Simulation summary

| Compound | Symmetry | Case | Method | Mean atomic volume [Å³ per atom] | lab value |
|---|---|---|---|---|---|
| TiSi | Cmmm, No. 65 | -2% uniaxial strain along [100] | LDA | 13.7 | - |
| ordered AgGa0.5Al0.5S2 | Fmm2, No. 42 | - | PBE | 21.9 | - |
| Nb2AlN3 | P-6m2, No. 187 | - | PBEsol | 9.9 | - |
| fluorite CdF2 | - | - | PET-MAD-S 1.6 (machine-learned potential) | 13.0 | volume 13.03 Å³/atom (diffraction) |
| Au2CuSn3 | C2/m, No. 12 | -1.2% biaxial strain in the (100) plane | PET-MAD-S 1.6 (machine-learned potential) | 21.3 | - |
| Ti2NbN3 | I4/mmm | +2.25% biaxial strain in the (001) plane | r2SCAN | 10.3 | - |
| ordered WGe0.25Si1.75 | Pm, No. 6 | - | PBE | 13.9 | - |
| SbVSe4 | P-6m2 | spins alternating (0001) planes | PBE+D3(BJ) | 22.3 | - |
| BiSbTe3 | Cm | - | PBE+D3(BJ) | 31.8 | - |
| Y2ScAlO6 | P4/mmm | - | PBEsol | 11.3 | - |
| tetragonal WSi2 | - | -1% biaxial strain in the (001) plane | PBEsol | 13.2 | unstrained WSi2 (I4/mmm): volume 13.48 Å³/atom (diffraction) |
| HfZrTiN3 | P3m1, No. 156 | +0.75% biaxial strain in the (0001) plane | PET-OMat-S (machine-learned potential) | 11.3 | - |